Simulation summary

VZrCaSrO6 (F-43m) was studied in vdW-DF-C09 (remark: doubtful: it includes the strain energy of another functional's geometry), where its enthalpy of formation equals -3.32 eV atom⁻¹.

GaZnNi4Hf2 (P-3m1) (+1.6% [1-100] uniaxial strain) was studied in PET-OMat-S (machine-learned potential), where its average volume per atom equals 14.5 Å3/atom.

CrMoV2N4 (P-6m2) was studied in r²SCAN, where its average volume per atom equals 8.8 Å3/atom.

Within MACE-MPA-0 (machine-learned potential), HfFeRhIn (F-43m) is found to have a GH of 67.66 GPa, an isotropic Young's modulus in the Voigt–Reuss–Hill (VRH) scheme of 176.1 GPa, a C11 of 199.0 GPa, a C12 of 122.4 GPa, a C44 of 98.96 GPa and a Hill-averaged Poisson ratio of 0.301.

CeCs2Cl6 (Fm-3m) was studied in GGA-PBEsol (remark: doubtful), where its mh* (harmonic average over directions) equals 2.173 m₀.

Within GGA-PBEsol, Cd3Mg2STe4 (Cm) is found to have a lowest zone-center optical phonon frequency (negative if imaginary) of 32.83 cm-1.

AlInScN3 (P3m1) (-1.2% [0001] uniaxial strain) was studied in r²SCAN, where its a-axis length equals 3.408 Å, its c-axis length equals 16.00 Å, its density equals 4.720 g/cc, its average nearest-neighbor distance equals 2.008 Å, its shortest In–neighbor distance in the first coordination shell equals 2.107 Å and its longest In bond length in the first coordination shell equals 2.212 Å.

Within PET-OMAD-S (machine-learned potential), InGa3Al3Sb7 (R3m) (remark: without LO-TO splitting) is found to have an ω_max(Γ) of 323 cm-1.

Within PBEsol+U, sinoite (Si2N2O) is found to have an average volume per atom of 11.8 Å3/atom. As measured, it has a volume of 11.70 Å³/atom (diffraction).

Within GGA-PBEsol, ZnAg2SiSSe3 (Cm) (ordered, space group Cm, 50% unlike pairs) is found to have an enthalpy of formation of -0.37 eV atom⁻¹.

ZnMgPb2Se4 (Pm) was studied in HSE06, where its a-axis length equals 6.536 Å, its cell parameter along the b axis equals 4.193 Å, its c-axis length equals 9.129 Å, its density equals 5.443 g/cc, its average nearest-neighbor distance equals 2.593 Å and its β (conventional cell) equals 90.23 deg.

Within rVV10, Bi2Ba4S (I4/mmm) (at a pressure of 1.5 GPa) is found to have a calculated minimum vertical band gap of 0.538 eV.

W3VO8 (Pmmm) was studied in GGA-PBEsol, where its average volume per atom equals 10.7 Å3/atom.

Within HSE06, MgCdS2 (P3m1) (+2% biaxial strain in the (10-10) plane, other dimensions held) is found to have a calculated minimum vertical band gap of 2.834 eV, a mh* (harmonic average over directions) of 0.598 m₀, an E_strain of 7.638 meV per atom and a mean in-plane stress σ∥ (positive = tensile) of 2.445 GPa.

Within r²SCAN, TaS (P6_3/mmc) is found to have a density of 11.53 g/cc, an average nearest-neighbor distance of 2.516 Å, an a-axis length of 3.251 Å, a c-axis length of 6.699 Å and a mean distance between the tantalum site and the 6 closest atoms of 2.516 Å. Experiment gives TaS (phase not stated) a density of 9.2 g/cm³.

Zn2Co5Fe (I4/mmm) was studied in MACE-MPA-0 (machine-learned potential), where its lowest zone-center optical phonon frequency (negative if imaginary) equals 126.3 cm-1.

In2TeSe (Fmmm) (-1.5% biaxial strain in the (010) plane) was studied in SCAN+rVV10, where its average volume per atom equals 29.5 Å3/atom.

TiBr2Cl (Ama2) was studied in HSE12, where its largest on-site spin moment equals 0.210 μ_B.

TlIBr6 (R-3m) was studied in r²SCAN, where its lowest zone-center optical phonon frequency (negative if imaginary) equals -40.91 cm-1.

Within GGA-PBEsol, W2TiCr2N5 (P3m1) (+2% equibiaxial strain in (0001), other strain components zero) is found to have an average nearest-neighbor distance of 2.113 Å, a shortest Ti–neighbor distance in the first coordination shell of 2.143 Å and a longest Ti bond length in the first coordination shell of 2.198 Å.

V3TaTi2C4 (P-3m1) (at a pressure of 4 GPa) was studied in r²SCAN, where its net magnetization equals 0.24 μB/atom.

CuAg (Pmma) was studied in HISS, where its calculated bandgap energy equals 0.00 eV.

Within r²SCAN, FeSi5 (I4/mcm) (-3% equibiaxial strain in (001)) is found to have an ε⊥ (normal to the (001) plane) of 1.405 %.

Within PET-MAD-S 1.6 (machine-learned potential), AgS (C2/c) is found to have a GH of 14.14 GPa, an isotropic Young's modulus in the Voigt–Reuss–Hill (VRH) scheme of 38.28 GPa, a Hill-averaged Poisson ratio of 0.353, a polycrystalline P-wave velocity of 3.319 km s⁻¹, an aggregate shear-wave velocity VS of 1.581 km s⁻¹ and a Debye temperature derived from elastic moduli of 193.4 K.